PtNi3O6 (R3), +2% biaxial strain in the (0001) plane | PBEsol (remark: doubtful: the gap is so narrow that the bands may be crossed or inverted) | computed smallest direct gap: 0.310 eV
trigonal Sn2PtSe6 (P-3m1, trigonal) | r²SCAN+rVV10 | volume: 24.6 Å³/atom
trigonal Sn2Ge9C (P3m1, trigonal) | SevenNet-0 (machine-learned potential) (remark: doubtful: it relaxed to a cell whose proportions differ from the given one's by over 8%; without LO-TO splitting) | highest zone-center phonon frequency: 509 cm-1
rock-salt PbSe (Fm-3m, cubic), -2.4% strain applied along the [111] axis | PBEsol | volume: 28.2 Å³/atom; vs lab value: unstrained PbSe (Fm-3m): volume 28.71 Å³/atom (diffraction)
orthorhombic HfSn2GeO8 (Cmmm, orthorhombic) | PBEsol | bulk modulus: 205 GPa
tetragonal Zr2PdIrCu2In2 (P-4m2, tetragonal) | HSE06 | formation energy: -0.59 eV/atom
rhombohedral Au6As2O6SeS (R3, rhombohedral) | MACE-MPA-0 (machine-learned potential) | elastic constant C44: 6.32 GPa | Poisson's ratio (Hill average): 0.383 | longitudinal speed of sound in a polycrystal: 2.179 km/s | transverse speed of sound in a polycrystal: 0.948 km/s | elastic Debye temperature: 115.3 K
CuGe2Sb2As (Cm) | r2SCAN | mean distance from Sb to its 4 nearest neighbours: 2.645 Å